Simulation summary

Calculations on a Si-on-Ga substitution (site 2 of 2) in InGa$_{2}$As$_{3}$ (Cm) (in-plane biaxial strain of +0.8%, (10-10) orientation (pseudocubic {211}), 1-in-8 substitution) with DFT (PBEsol) yield a unit cell dimension a of 7.095 Å, a unit-cell parameter b of 4.137 Å, a lattice constant c of 10.17 Å, an average distance from the dopant site to its 4 nearest neighbors of 2.443 Å and a lattice volume change on a per-atom basis of 0.445 %. Calculations on an Ag-on-Zn substitution in C15 ZrZn$_{2}$ (Fd-3m) (1 out of 16) with r2SCAN meta-GGA yield a unit cell dimension a of 7.367 Å, an average distance from the dopant site to its 6 nearest neighbors of 2.629 Å and a lattice volume change on a per-atom basis of 1.007 %. Experiment gives Bi2SeO5 (Aem2) a = 11.425, b = 16.244, c = 5.487 Å (293 K, diffraction, on the paper's own axes). With rev-vdW-DF2, we obtain for alpha-Bi$_{2}$SeO$_{5}$ (Aem2) a unit cell dimension a of 11.35 Å, a unit-cell parameter b of 16.40 Å and a lattice constant c of 5.525 Å. With DFT (PBE), we obtain for a Fe-on-Co substitution in C15 TaCo$_{2}$ (1 out of 16) a unit cell dimension a of 6.726 Å, an average distance from the dopant site to its 6 nearest neighbors of 2.362 Å and a lattice volume change on a per-atom basis of 0.271 %. With DFT (PBEsol), we obtain for TlInZr$_{2}$O$_{6}$ (Amm2) a unit cell dimension a of 7.213 Å, a unit-cell parameter b of 6.102 Å, a lattice constant c of 9.048 Å, a theoretical density of 4.985 g/cm³, a ⟨d$_{NN}$⟩ of 2.041 Å and a Zr–neighbour distance averaged over the 4 closest atoms of 1.973 Å. With DFT-LDA, we obtain for a Ti-on-Al substitution in Sc$_{2}$InAlO$_{6}$ (R3) (1 out of 4) a unit cell dimension a of 5.186 Å, a lattice constant c of 13.91 Å, an average distance from the dopant site to its 6 nearest neighbors of 1.996 Å and a lattice volume change on a per-atom basis of 1.373 %. Calculations on TaMoN$_{2}$ (P-6m2) with DFT (PBEsol) yield a unit cell dimension a of 2.893 Å and a lattice constant c of 5.688 Å. Calculations on NbCoPb (F-43m) with DFT (PBEsol) yield a unit cell dimension a of 5.977 Å. With DFT (PBEsol), we obtain for In$_{2}$PBi (R3m) a unit cell dimension a of 4.418 Å, a lattice constant c of 22.03 Å, a theoretical density of 6.281 g/cm³, a ⟨d$_{NN}$⟩ of 2.637 Å and a smallest interatomic separation of 2.542 Å. Calculations on InAlO$_{3}$ (R32) with DFT (PBEsol) yield a unit cell dimension a of 5.192 Å, a lattice constant c of 13.61 Å, a theoretical density of 5.952 g/cm³, a ⟨d$_{NN}$⟩ of 1.973 Å and an Al–neighbour distance averaged over the 6 closest atoms of 1.954 Å. With DFT (PBEsol), we obtain for SnGeHf$_{2}$O$_{8}$ (Imm2) a unit cell dimension a of 6.692 Å, a unit-cell parameter b of 6.657 Å, a lattice constant c of 6.291 Å, a theoretical density of 8.014 g/cm³, a ⟨d$_{NN}$⟩ of 1.975 Å and a Hf–neighbour distance averaged over the 6 closest atoms of 2.076 Å. Calculations on Ca$_{3}$Ag$_{3}$AsP$_{2}$ (P-62m) with r2SCAN meta-GGA yield a unit cell dimension a of 7.097 Å, a lattice constant c of 8.418 Å, a theoretical density of 5.252 g/cm³, a ⟨d$_{NN}$⟩ of 2.784 Å and an As–neighbour distance averaged over the 9 closest atoms of 2.933 Å. With DFT (PBE), we obtain for Pb substituting for Ti in TiS (P-6m2) (1 in 18) a unit cell dimension a of 3.303 Å, a lattice constant c of 3.273 Å, an average distance from the dopant site to its 6 nearest neighbors of 2.713 Å and a lattice volume change on a per-atom basis of 3.938 %. With DFT (PBE), we obtain for Sn$_{2}$CGe (P3m1) a unit cell dimension a of 3.946 Å, a lattice constant c of 6.704 Å, a theoretical density of 5.916 g/cm³, a ⟨d$_{NN}$⟩ of 2.345 Å and a smallest interatomic separation of 2.227 Å. Calculations on an In-on-Mg substitution in MgCd$_{2}$Se$_{3}$ (P2$_{1}$) (1 out of 4) with r2SCAN meta-GGA yield a unit cell dimension a of 4.332 Å, a unit-cell parameter b of 7.057 Å, a lattice constant c of 11.45 Å, an average distance from the dopant site to its 4 nearest neighbors of 2.718 Å and a lattice volume change on a per-atom basis of 2.360 %. With DFT (PBE), we obtain for an Al-on-Cd substitution in wurtzite CdSe (P6$_{3}$mc) (1 out of 18) a unit cell dimension a of 4.367 Å, a lattice constant c of 7.151 Å, an average distance from the dopant site to its 4 nearest neighbors of 2.470 Å and a lattice volume change on a per-atom basis of -0.207 %.